| crystal | symmetry | system | measured | functional | remark | result |
|---|---|---|---|---|---|---|
| Al₃PAs₂ | Imm2 | -3% biaxial strain parallel to (001) | - | B3LYP | - | theoretical band gap 2.5 eV |
| SiC | P3m1 | ε_[11-20] = +3%, uniaxial | unstrained SiC (3-layer polytype, F-43m): highest zone-centre phonon 795 cm⁻¹ (Raman) | r²SCAN | without LO-TO splitting | highest zone-center phonon frequency 934 cm⁻¹ |
| Ni-Cu compound NiCu₅ | P-6m2 | - | - | r2SCAN+rVV10 | - | density of states within about 0.2 eV of the Fermi level 0.443 states/eV per atom; Drude plasma energy (mean over directions) 7.043 eV; Drude plasma energy (in the basal plane) 7.490 eV; Drude plasma energy (along c) 6.051 eV; resistivity times mean free path, ρλ (mean over directions) 7.213 10⁻¹⁶ Ω m²; resistivity times mean free path, ρλ (in the basal plane) 6.146 10⁻¹⁶ Ω m² |
| AlGeSe | R-3m | - | - | rev-vdW-DF2 | without LO-TO splitting | highest zone-center phonon frequency 402 cm⁻¹ |
| AlSiS3 | P-31m | - | - | SevenNet-0 (machine-learned potential) | - | volume 20 Å³ per atom |
| V₄Si₃Ge | R3 | - | - | DFT-LDA | - | density of states within about 0.2 eV of the Fermi level 0.513 states/eV per atom |
| Ge₅C | Imm2 | - | - | GGA-PBEsol | - | volume 19 Å³ per atom |
| Ga₄Te₃Se | Pm | - | - | PET-OMAD-S+D3(BJ) (machine-learned potential) | - | bulk modulus 35 GPa |